Calculated properties

Crystal & Symmetry & Case & Functional & Remark & Result & experiment \\
\hline
Hf$_{2}$ZrSeTe$_{5}$ & P3m1, No. 156 & Nb$_{Hf}$ (next to 6 Te), 1 out of 8 & HSE06+D3(BJ) & doubtful: it includes the strain energy of another functional's geometry & substitutional energy 1.82 eV & - \\
LaRh$_{2}$Si$_{2}$N(100) surface & I4/mmm, No. 139 & d$_{slab}$ = 8.0 Å & GGA-PBEsol & - & electronic density of states near the Fermi level (within about 0.2 eV) 0.475 states/eV per atom & - \\
FeNi$_{5}$(110) surface & P4/mmm, No. 123 & d$_{slab}$ = 6.9 Å & GGA-PBEsol & - & surface energy σ 2.67 J/m² & - \\
NaCu$_{2}$N & P4/mmm, No. 123 & - & r²SCAN & doubtful: the cell and its end members may not have kept one structure & enthalpy of mixing ΔH$_{mix}$ from the Pm$\bar{3}$m end members Cu$_{3}$N and Na$_{3}$N -179.7 meV atom⁻¹ & - \\
B2 CoGa & Pm$\bar{3}$m, No. 221 & Hf$_{Co}$, 1 out of 16 & rev-vdW-DF2 & - & electronic density of states near the Fermi level (within about 0.4 eV) 0.583 states/eV per atom; spin polarization P close to the Fermi level 10.73 %; net magnetic moment of the simulation cell (spin only) 4.041 Bohr magnetons; maximum local spin moment 0.461 Bohr magnetons & - \\
ZrSc$_{3}$N$_{4}$ & Pm$\bar{3}$m, No. 221 & V$_{Sc}$ (q = 0), 32-atom supercell, referenced to the pure elements & GGA-PBEsol & - & ΔE$_{f}$ 6.34 eV & - \\
Mg6Si2SO & C2/m & - & MACE-MPA-0 (machine-learned potential) & - & heat of formation -0.68 eV/atom & - \\
BaNi2Ga2 & I4/mmm & (100) surface, 8.3 Å film & GGA-PBEsol & - & electronic density of states near the Fermi level (within about 0.2 eV) 0.605 states/eV per atom & - \\
Y$_{5}$Ru$_{4}$Ni(110) surface & P4/mmm, No. 123 & d$_{slab}$ = 9.5 Å & HISS & doubtful & electronic density of states near the Fermi level (within about 0.2 eV) 0.590 states/eV per atom & - \\
Na$_{3}$Ba$_{3}$As$_{2}$Bi & - & slab model of the (10$\bar{1}$0) surface, thickness: approx. 7 Å, indexing: ordered cell & r²SCAN & - & conduction band minimum below the vacuum level 1.78 eV & - \\
TiMoSi(001) surface & Pnma, No. 62 & d$_{slab}$ = 8.0 Å & vdW-DF2 & - & electronic density of states near the Fermi level (within about 0.2 eV) 0.623 states/eV per atom & - \\
Ta$_{6}$VRu & I4/mmm, No. 139 & Mo$_{V}$, 1 out of 4 & PET-OMat-S (machine-learned potential) & - & substitutional energy -0.46 eV & - \\
KCNSe & P2$_{1}$/c, No. 14 & Cs$_{K}$, 1 out of 8 & HSE & - & substitutional energy -0.07 eV & - \\
YGeBi(001) surface & Cmcm, No. 63 & d$_{slab}$ = 10.4 Å & HSE & doubtful: it includes the strain energy of another functional's geometry & surface energy σ 0.71 J/m² & - \\
HfPt$_{4}$S$_{2}$Se$_{8}$ & Cm, No. 8 & two-dimensional structure, thickness of 2 layers & HSE06+D3(BJ) & - & calculated minimum direct band gap 1.221 eV & - \\
MgTe & R$\bar{3}$m, No. 166 & two-dimensional structure, thickness of 2 layers & HSE12 & - & valence band maximum below the vacuum level 6.46 eV & - \\
ordered CuZn$_{0.5}$Hg$_{1.5}$BSe$_{4}$ & C2, No. 5 & - & MACE-MPA-0 (machine-learned potential) & - & polycrystalline transverse sound velocity 1.762 km s⁻¹; Debye temperature derived from elastic moduli 208.3 K & - \\
Mo$_{8}$P$_{5}$ & Pm, No. 6 & C$_{P}$ (site 3 of 5), 1 out of 10 & PET-MAD-S 1.6 (machine-learned potential) & doubtful & substitutional energy 1.82 eV & - \\
B2 FeSi & - & - & GGA-PBEsol & - & Poisson's ratio (Voigt–Reuss–Hill average) 0.299; longitudinal wave velocity of the polycrystalline aggregate 7.876 km s⁻¹; polycrystalline transverse sound velocity 4.220 km s⁻¹; Debye temperature derived from elastic moduli 643.9 K & FeSi (P213): Debye temperature 690 K (from elastic constants, ultrasonic elastic constants) \\
ZrOs$_{3}$B$_{2}$ & P6/mmm, No. 191 & - & GGA-PBEsol & - & electronic density of states near the Fermi level (within about 0.4 eV) 0.608 states/eV per atom; highest phonon frequency at q = 0 for the cell used in the calculation 736.6 cm^-1 & - \\
InGa$_{2}$BNP$_{3}$ & P1, No. 1 & - & r²SCAN & - & m$_{h}$* (harmonic average over directions) 0.350 m0; G$_{VRH}$ 66.70 GPa; modulus of elasticity (Hill average) 166.5 GPa; enthalpy of mixing ΔH$_{mix}$ from the Cm end members Ga$_{3}$BNP$_{3}$ and In$_{3}$BNP$_{3}$ 36.63 meV atom⁻¹; Poisson's ratio (Voigt–Reuss–Hill average) 0.248; longitudinal wave velocity of the polycrystalline aggregate 6.536 km s⁻¹ & - \\
Co3Cu & R-3m & (11-20) surface, 7.4 Å film & HSE & - & calculated band-gap energy 0.00 eV & - \\
Co3Al2Si & P4/mmm & (110) surface, 3.9 Å film & GGA-PBEsol & - & total magnetic moment per atom 0.12 Bohr magnetons per atom & - \\
Pt$_{2}$Cu$_{3}$ & P4$_{2}$/m, No. 84 & - & GGA-PBEsol & - & electronic density of states near the Fermi level (within about 0.4 eV) 0.653 states/eV per atom & - \\
TiTaNbMo$_{6}$ & Fmm2, No. 42 & Hf$_{Nb}$, 1 out of 4 & r²SCAN & - & substitutional energy 0.51 eV & - \\
La$_{3}$Al$_{2}$Sn$_{2}$(100) surface & Immm, No. 71 & d$_{slab}$ = 11.0 Å & HSE & - & work function Φ 3.56 eV & - \\
Ba5Bi2O2 & C2/m & (010) surface, 5.5 Å film & N12 & - & conduction band minimum below the vacuum level 1.74 eV & - \\
ordered In$_{0.5}$Ga$_{0.5}$S(010) surface & P2$_{1}$/m, No. 11 & d$_{slab}$ = 11.0 Å & r2SCAN+rVV10 & - & valence band maximum below the vacuum level 5.04 eV & - \\
CaBiS$_{2}$Cl & C2/m, No. 12 & - & r²SCAN & - & cell parameter a 13.35 Å; b lattice parameter 4.013 Å; lattice parameter c 9.997 Å; ρ 4.327 g/cm^3; mean nearest-neighbour distance 2.678 Å; interaxial angle β in the conventional cell 92.09 ° & - \\
MgSc4Zr & P4/mmm & - & HSE & doubtful: it includes the strain energy of another functional's geometry & heat of formation 0.02 eV/atom & - \\
ordered AlAs$_{0.6}$Sb$_{0.4}$ & R3m, No. 160 & - & r²SCAN & - & cell parameter a 4.155 Å; lattice parameter c 51.01 Å & - \\
TiNb$_{5}$Co$_{3}$Ni$_{3}$ & Imm2, No. 44 & - & r²SCAN & - & electronic density of states near the Fermi level (within about 0.4 eV) 0.977 states/eV per atom & - \\